First-principles data

Ca1 H4 Pt1 (100) surface (#71), 5.8 Å film
functional: HSE
calculated smallest direct gap: 2.361 eV

Al1 Ga1 In3 Sb5 (100) surface (#44), 6.8 Å film
functional: vdW-DF3-opt1
remark: doubtful: the gap is so narrow that the bands may be crossed or inverted
calculated smallest direct gap: 0.283 eV

Rb1 Sb2 Se4 (110) surface (#2), 10.6 Å film
functional: PBEsol+D3
calculated smallest direct gap: 1.284 eV

As1 Bi1 K6 (11-20) surface (#187), 8.9 Å film
functional: HISS
calculated smallest direct gap: 0.183 eV

In2 P2 Sr1 (11-20) surface (#166), 4.1 Å film
functional: HSE
calculated smallest direct gap: 1.666 eV

Hf2 S4 Se2 Zr1 (#8), two-dimensional crystal, 2 layers
functional: HISS+SOC
calculated smallest direct gap: 1.915 eV
hole mass (harmonic mean over directions): 0.240 m_e

Cd1 Pb4 S5 (100) surface (#87), 9.2 Å film
functional: r²SCAN
calculated smallest direct gap: 1.798 eV

Se4 Sn1 Zr1 (#44)
functional: vdW-DF2
calculated smallest direct gap: 0.979 eV

monoclinic ZrO₂ (110) surface (#14), 3.6 Å film
functional: HSE
calculated smallest direct gap: 5.417 eV
observed: bulk ZrO2 (monoclinic, P21/c): smallest direct gap 5.3 eV (electron energy loss spectroscopy)

BaCaBiBr (R-3m)
functional: GGA-PBEsol
calculated smallest direct gap: 1.925 eV

CaHgO2 (P63/mmc), (11-20) surface, 7.1 Å film
functional: r2SCAN+D3(BJ)-ATM
calculated smallest direct gap: 2.674 eV

Ba1 Se2 Te1 (001) surface (#15), 14.4 Å film
functional: HSE12
calculated smallest direct gap: 1.505 eV

KLiCrO4 (I-4), (100) surface, 13.8 Å film
functional: HSE
calculated smallest direct gap: 4.567 eV

antifluorite Mg₂C (111) surface, 9.4 Å film
functional: HSE
calculated smallest direct gap: 1.239 eV

AlSiO3 (P-31m)
functional: HISS
calculated smallest direct gap: 8.033 eV

Ga2 In1 Sb3 (#36)
functional: HISS+SOC
calculated smallest direct gap: 0.497 eV

Ca1 Cd1 Cs2 I6, (10-10)-cut slab, about 7 Å thick
functional: HISS
calculated smallest direct gap: 4.087 eV

Pb2 S1 Se3 Sn2 (110) surface (#99), 6.0 Å film
functional: LDA
calculated smallest direct gap: 0.970 eV

ordered PbSe₀.₅Te₀.₅ (#10)
functional: HSE
calculated smallest direct gap: 0.842 eV
observed: PbSe0.5Te0.5 (alloy, Fm-3m): band gap 0.3 eV (300 K, optical gap)

Hg1 S1 Se2 Zn2 (010) surface (#44), 4.0 Å film
functional: GGA-PBEsol
calculated smallest direct gap: 1.579 eV

Ba1 Cu1 Sb1 Se3 (010) surface (#11), 4.1 Å film
functional: HSE
calculated smallest direct gap: 2.451 eV

As2 Cd1 Sr2 (#36)
functional: HSE
calculated smallest direct gap: 1.190 eV

WMoS3Te (Pm), sheet, 2 layers
functional: HSE06+D3
calculated smallest direct gap: 1.897 eV

Be1 Se2 Zn1 (010) surface (#26), 6.6 Å film
functional: HSE
calculated smallest direct gap: 3.514 eV